{"compound": "YInS3", "space_group": "Pnma", "method": "optB88-vdW", "remark": "doubtful: it includes the strain energy of another functional's geometry", "enthalpy of formation [eV/atom]": -1.48}
{"compound": "Mg2CdNd", "space_group": "Fm-3m", "method": "MACE-MPA-0 (machine-learned potential)", "mixing energy relative to Mg3Nd and Cd3Nd in the Fm-3m structure [meV/atom]": 8.010, "polycrystalline Poisson's ratio ν (Hill average)": 0.224, "longitudinal wave speed cL in a polycrystal [km s⁻¹]": 3.866, "transverse acoustic velocity vT in polycrystalline form [km s⁻¹]": 2.305, "Debye temperature from elastic constants [K]": 263.8}
{"compound": "MgV4AlC2", "space_group": "P-6m2", "method": "LDA", "cell volume per atom [A^3/atom]": 12.1}
{"compound": "Ag2GeS3", "space_group": "Cmc21", "measured": "band gap = 1.98 eV (optical absorption edge)", "method": "evGW0@r2SCAN", "calculated band gap [eV]": 1.54}
{"compound": "In4AlGaN6", "space_group": "Pm", "system": "+2% uniaxial strain along [100]", "method": "HSE06", "cell volume per atom [A^3/atom]": 13.9}
{"compound": "ordered LaSn0.5Ge0.5", "space_group": "Pm", "method": "rVV10", "remark": "doubtful: it includes the strain energy of another functional's geometry", "mixing energy relative to LaSn and LaGe in the Cmcm structure [meV/atom]": 17.29}
{"compound": "Zn6PbS6Se", "space_group": "R3m", "method": "PET-OMat-S (machine-learned potential)", "enthalpy of formation [eV/atom]": -0.71}
{"compound": "ZrTiSi", "space_group": "P-62m", "method": "PBEsol", "remark": "without LO-TO splitting", "maximum zone-center phonon frequency (no LO-TO splitting) [cm-1]": 430}